Simulation summary

Calculations on quaternary Heusler CrFeCoGa (space group #216) with PBEsol (remark: doubtful) yield a magnetic moment of 1.56 μB per atom. When CrFeCoGa (F-43m) is measured, the saturation moment per atom is 0.5175 μB (cubic quaternary Heusler, LiMgPdSn type, 8 K, magnetisation isotherm).
Calculations on LiFeGe2O6 (space group C2/c) with r2SCAN yield a magnetic moment of 0.00 μB per atom.
With LDA, we obtain for cubic Ag$_{3}$CdNiSe$_{4}$ (space group #215) (+0.5% uniaxial strain along [001]) a magnetic moment of 0.10 μB per atom.
With LDA+U, we obtain for an atomically thin sheet of CoNiBr$_{4}$ (+1.5% biaxial strain in its plane) a magnetic moment of 0.83 μB per atom.
Calculations on a sheet of NiO with LDA (VWN) yield a magnetic moment of 0.49 μB per atom.
With PBE, we obtain for trigonal Ru$_{3}$IrCo$_{3}$ (space group #156) a magnetic moment of 0.64 μB per atom.
With optB88-vdW, we obtain for cubic CoMo (space group #221) a magnetic moment of 0.98 μB per atom.
With LAK, we obtain for Mo3Fe3Ga2 (space group R-3m) a magnetic moment of 0.91 μB per atom.
With PBE, we obtain for orthorhombic MnFePdNi$_{5}$ (space group #38) (-1.5% biaxial strain in the (001) plane) a magnetic moment of 1.22 μB per atom.
With WC, we obtain for tetragonal Sn$_{2}$FeNbO$_{6}$ (space group #123) a magnetic moment of 0.37 μB per atom.
With SCAN, we obtain for tetragonal Fe$_{2}$Co$_{2}$PtNi (space group #99) (+3.6% biaxial strain in the (001) plane) a magnetic moment of 1.76 μB per atom.
Calculations on cubic CuAlCr$_{4}$S$_{8}$ (space group #216) (at 12 GPa) with PBEsol yield a magnetic moment of 0.85 μB per atom.
With PBE, we obtain for an atomically thin sheet of CrI$_{2}$ a magnetic moment of 1.33 μB per atom.
Calculations on cubic Ti$_{4}$Co$_{7}$Al$_{6}$ (space group #229) with PBEsol yield a magnetic moment of 0.14 μB per atom.
With PBE+U, we obtain for tetragonal BaGd$_{2}$B$_{18}$ (space group #123) a magnetic moment of 0.00 μB per atom.
With PBEsol, we obtain for tetragonal VNbO$_{4}$ (space group #113) (on the lattice of TaNbO4) a magnetic moment of 0.33 μB per atom.
Calculations on monoclinic RbMnFeF$_{6}$ (space group #15) with PBE+U yield a magnetic moment of 0.00 μB per atom.
With LDA, we obtain for cubic PrN (space group #225) (+0.5% biaxial strain in the (001) plane) a magnetic moment of 0.88 μB per atom.
Calculations on tetragonal Li$_{4}$TiH$_{4}$ (space group #87) with PBEsol yield a magnetic moment of 0.28 μB per atom.
Calculations on triclinic Ca$_{4}$MoCr$_{3}$O$_{12}$ (space group #1) with PBE+U yield a magnetic moment of 0.10 μB per atom.
Calculations on monoclinic Li$_{2}$Mn$_{3}$AlO$_{8}$ (space group #13) with PBE+U yield a magnetic moment of 0.71 μB per atom.
With PBE, we obtain for hexagonal MnNiGe (-3% biaxial strain in the (0001) plane) a magnetic moment of 0.89 μB per atom.
Calculations on cubic Cu$_{3}$Fe (space group #225) with r2SCAN yield a magnetic moment of 0.77 μB per atom.
With LDA, we obtain for tetragonal ordered CrSe$_{0.5}$Te$_{0.5}$ (space group #99) (on the lattice of Mn2SeTe) a magnetic moment of 0.17 μB per atom.